First-principles data

Formula & Symmetry & Case & Functional & Remark & Volume [Å³ per atom] & observed \\
\hline
Se2S & P2_1 & -2.4% biaxial strain parallel to (001) & rev-vdW-DF2 & doubtful: it relaxed to a cell whose proportions differ from the given one's by over 8% & 24.6 & - \\
KZnP & P-6m2 & - & HSE06 & - & 24.8 & KZnP (P63/mmc): volume = 24.48 Å³/atom (diffraction) \\
S2As2O9 & P2_1/c & at 1 GPa & r2SCAN+D3(BJ)+SOC & - & 13.2 & S2As2O9 (P21/c) at ambient pressure: volume = 14.13 Å³/atom (diffraction) \\
Mg4SSe3 & Amm2 & +3.6% biaxial strain parallel to (001) & PBEsol & - & 25.5 & - \\
Sn3Pd2 & P6_3/mmc & -1.5% biaxial strain parallel to (10-10) & r2SCAN & - & 21.3 & - \\
silver indium sulfide & R-3m & - & r2SCAN & - & 19.9 & volume = 19.76 Å³/atom (diffraction) \\
ZrAg2MgSe4 & I-4 & +3.6% biaxial strain parallel to (001) & HSE06 & - & 28.1 & - \\
ZrCd2 & I41/amd & -0.75% biaxial strain in the (001) plane & r2SCAN & - & 21.2 & - \\